Computed values

3R-TaSe2 in R3m, no. 160 by r2SCAN+rVV10 (remark: doubtful: it includes the strain energy of another functional's geometry) => formation enthalpy -0.92 eV atom⁻¹
cubic Cu3AsS4 in P-43m, no. 215 by PET-OMat-S (machine-learned potential) => formation enthalpy 0.02 eV atom⁻¹; vs expt.: Cu3AsS4 (Pmn21): formation enthalpy = -172.2 kJ/mol (powder, 298 K, EMF)
trigonal MoReS4 in P-3m1, no. 164, at 2 GPa by LDA (VWN) => DOS within ~0.4 eV of EF 0.434 states/eV per atom
tetragonal MnCoPd6 in P4/mmm, no. 123 by DFT-PBEsol => total magnetic moment per atom 0.95 μ_B/atom
tetragonal WMoC in I-4m2, no. 119 by DFT-PBE => average volume per atom 12.5 Å^3/atom
Fe2Co3Au3 in Pmmm by DFT-PBE => total magnetic moment per atom 1.38 μ_B/atom
cadmoselite (CdSe), -1% axial strain in the [0001] direction by bond-order (force field) (remark: without LO-TO splitting) => maximum zone-center phonon frequency (no LO-TO splitting) 229 cm^-1
monoclinic AuB3P3 in Pm, no. 6 by DFT (LDA) => DOS within ~0.2 eV of EF 0.149 states/eV per atom